At the LDA level, CsZnAlF6 (P312) shows a formation energy of -3.20 eV per atom.
According to r2SCAN, BeMgCd$_2$TeSe$_3$ (Cm) has a volume per atom of 26.4 A^3/atom.
According to PBEsol, cubic Laves phase TiCr$_2$ ((001) plane strained biaxially by +3%, remaining dimensions unchanged) (remark: without LO-TO splitting) has a highest phonon wavenumber at q = 0 (without LO–TO splitting) of 376 cm^-1.
According to PBEsol, Rh$_2$Zr$_3$Cd (Fmmm) (remark: without LO-TO splitting) has a highest phonon wavenumber at q = 0 (without LO–TO splitting) of 236 cm^-1.
According to LDA, CdZn$_3$Se$_2$Te$_2$ (Cm) has a calculated energy band gap of 0.63 eV.
At the r2SCAN level, Ta$_2$NbPd (P4/mmm) shows a mass density of 13.66 g cm⁻³, a mean NN distance of 2.810 Å, a lattice parameter a of 4.519 Å, a cell parameter along the c axis of 3.342 Å and an average Pd-site bond length (8 nearest neighbors) of 2.810 Å.
At the MACE-MPA-0 (machine-learned potential) level, LiBa$_4$AgC$_2$O$_{10}$ (I$\bar{4}$2m) (remark: without LO-TO splitting) shows a highest phonon wavenumber at q = 0 (without LO–TO splitting) of 1372 cm^-1.
According to PBEsol, Ba$_6$SiGeO$_2$ (Imm2) (P = 2 GPa) has a minimum optical phonon frequency ω$_{min}$ at the Γ point (imaginary modes negative) of 13.35 cm^-1.
At the HSE06 level, Hf$_2$SnGeO$_8$ (C222) (remark: doubtful: it includes the strain energy of another functional's geometry) shows an excess enthalpy over a mechanical mixture of I$\bar{4}$m2 HfSnO$_4$ and I$\bar{4}$m2 HfGeO$_4$ of 6.602 meV per atom.
According to rigid-ion Morse (force field), Mg$_3$ZnO$_4$ (Pmmm) (P = 16 GPa) has a volume per atom of 8.7 A^3/atom.
According to r2SCAN, W3Te (Pm-3n) has a volume per atom of 16.9 A^3/atom.
At the PBEsol+D3(BJ) level, Sr$_2$OS (R$\bar{3}$m) (fixed Ba$_2$OS cell) shows a calculated lowest direct band-gap energy E$_{dir}$ of 2.157 eV.
According to AM05, TaMoSi (P$\bar{6}$2m) has a density of states within about 0.2 eV of the Fermi energy of 0.352 states/eV per atom.
According to PET-OMAD-S (machine-learned potential), BaRh$_2$Sn (R$\bar{3}$m) (+1.5% [0001] uniaxial strain) has a ΔE vs. the undeformed cell of 1.319 meV per atom and a σ$_{uniaxial}$ (tensile > 0) of 1.150 GPa.
At the EAM (force field) level, CoNi$_3$Pt$_2$ (P3m1) shows an incompressibility of 181 GPa.
At the PBEsol level, Ca4BiTe2Br (I4/mmm) (at 1.5 GPa) shows a volume per atom of 29.8 A^3/atom.
At the PBEsol level, Cd$_3$Zn$_2$Te$_5$ (R3m) shows a formation energy of -0.37 eV per atom.
At the LDA level, NbRh2Al (Fm-3m) shows a volume per atom of 14.4 A^3/atom.
At the PBEsol level, β-cristobalite SiO$_2$ (I$\bar{4}$2d) shows a volume per atom of 15.3 A^3/atom. As measured, SiO2 (P3221) has a volume of 12.58 Å³/atom (298 K, diffraction).
At the PBEsol level, zinc-blende AlP (under biaxial strain of -0.5% in the (110) plane) shows a ΔE vs. the undeformed cell of 0.567 meV per atom and a direction-averaged in-plane stress σ$_{ip}$ (positive for tension) of -0.877 GPa.
At the HSE06 level, Sr$_2$YNbO$_6$ (C2/m) shows a mass density of 5.355 g cm⁻³, a mean NN distance of 2.114 Å, a lattice parameter a of 10.03 Å, a lattice parameter b of 5.838 Å, a cell parameter along the c axis of 5.860 Å and a β (conventional cell) of 125.0 deg.
According to SCAN+rVV10, TiNiCuAl (F$\bar{4}$3m) has a formation energy of -0.58 eV per atom.
At the PBEsol level, LiAgGeO$_3$ (P2$_1$2$_1$2$_1$) (remark: doubtful) shows a ⟨ε$_∞$⟩ of 4.446 and a n$_∞$ (orientational average) of 2.108.
At the PBEsol level, In$_2$GaPSb$_2$ (P3m1) shows an incompressibility of 51 GPa.